DFT results

* hafnium tungsten nitride HfWN$_{2}$ [#143], point defect V$_{Hf}^{×}$ (6-fold site), cell size N$_{atoms}$ = 36: DFT-PBE mean outward shift of the defect site's first shell of neighbours 0.056 Å, largest shift of a host atom 0.162 Å
* HfSnSi$_{2}$O$_{8}$ [#2]: LAK (remark: doubtful: it includes the strain energy of another functional's geometry) energy of mixing from SnSiO4 and HfSiO4 in the P21/c structure 3.044 meV/atom
* CoFe intermetallic [#74], (010) slab, 4.0 Å thick film: DFT-PBEsol work function 4.85 eV
* SnSSe [Cm], sheet, 1 layer: PBE+D3 (remark: doubtful) electron affinity 5.36 eV
* Ni9Al2Ge [P-3m1], (0001) surface, 18.3 Å film: DFT (r2SCAN) net moment 0.23 μB/atom
* Al$_{2}$Cl$_{3}$F$_{3}$ [#69]: DFT (r2SCAN) density 2.623 g/cm³, mean distance to the nearest neighbour 2.000 Å, lattice constant a 7.151 Å, lattice constant b 8.244 Å, lattice constant c 9.337 Å, mean distance from F to its 2 nearest neighbours 1.820 Å
* Hf$_{3}$CN$_{2}$ [#164], (10-10) slab, 11.0 Å thick film: PET-OMat-S (machine-learned potential) surface energy 2.53 J/m2
* bcc Fe, (001) slab, 4.2 Å thick film: DFT-PBE net moment 2.81 μB/atom
* titanium niobium germanide TiNbGe$_{4}$ [#22], (110) slab, 6.5 Å thick film: DFT-PBEsol density of states within about 0.2 eV of the Fermi level 0.520 states/eV per atom
* ordered InP$_{0.6}$Sb$_{0.4}$ [#119], (100) slab, 4.3 Å thick film: DFT-PBEsol mean distance to the nearest neighbour 2.552 Å, distance between the film's outermost nuclei 4.173 Å, shortest distance between two atoms 2.476 Å
* CaF2-type PtAl$_{2}$, (111) slab, 13.6 Å thick film: DFT-PBE density of states within about 0.2 eV of the Fermi level 0.456 states/eV per atom
* In2SeS [P63mc], sheet, 3 layers: optB88-vdW (remark: doubtful) ionization energy 6.25 eV
* wurtzite GaSb [#186], (10-10) slab, 3.7 Å thick film: LAK electron affinity 3.57 eV; vs expt.: GaSb (F-43m): electron affinity = 4.06 eV (approximate value)
* 4H-Ge: DFT-PBEsol lattice constant a 4.017 Å, lattice constant c 13.16 Å; vs expt.: a = 3.99, c = 13.107 Å (4-layer polytype, powder X-ray diffraction refinement)
* TaNbW2O8 [Cmmm], (010) surface, 7.0 Å film: DFT-PBE work function 5.02 eV
* ordered In$_{0.5}$Ga$_{0.5}$S [#160], point defect Zn$_{Ga}$, sublattice concentration 1/7: PET-OMat-S+D3(BJ) (machine-learned potential) substitution energy 0.37 eV
* Ge$_{3}$N$_{4}$ [#220], point defect Cu$_{i}^{×}$, cell size N$_{atoms}$ = 28: DFT-PBEsol largest shift of a host atom 0.373 Å
* ordered Cd$_{0.5}$Hg$_{0.5}$S$_{0.5}$Te$_{0.5}$ [#3], point defect P$_{Te}$ (next to 2 Cd and 2 Hg), sublattice concentration 1/6: MACE-MPA-0 (machine-learned potential) substitution energy 0.96 eV
* PdTeSe [P3m1]: DFT-PBEsol density of states within about 0.2 eV of the Fermi level 0.429 states/eV per atom, mean Fermi velocity 6.360 10⁵ m/s
* titanium cobalt nickel silicide Ti$_{3}$Co$_{2}$NiSi$_{3}$ [#38], point defect Mg$_{Ti}$ (15-fold site), sublattice concentration 1/12: DFT-PBE substitution energy 1.60 eV
* ordered Si$_{0.5}$Ge$_{0.5}$ [#8], point defect V$_{Ge}^{×}$ (site 5 of 6), supercell size: 36 atoms, chemical potential limit: Ge-rich: PET-OMAD-S (machine-learned potential) defect formation energy 2.86 eV
* CdBiO2Cl [P21/m], sheet, 2 layers: PBE0@PBE calculated band gap 4.82 eV
* ordered Mg$_{0.75}$Zn$_{0.25}$O [#65], point defect V$_{Mg}^{×}$ (site 1 of 2), cell size N$_{atoms}$ = 32: DFT-PBE net spin moment of the cell 2 μB, largest spin moment on one atom 0.153 μB
* LuReNiAl [F-43m]: DFT-PBE density of states within about 0.2 eV of the Fermi level 0.793 states/eV per atom, mean Fermi velocity 4.022 10⁵ m/s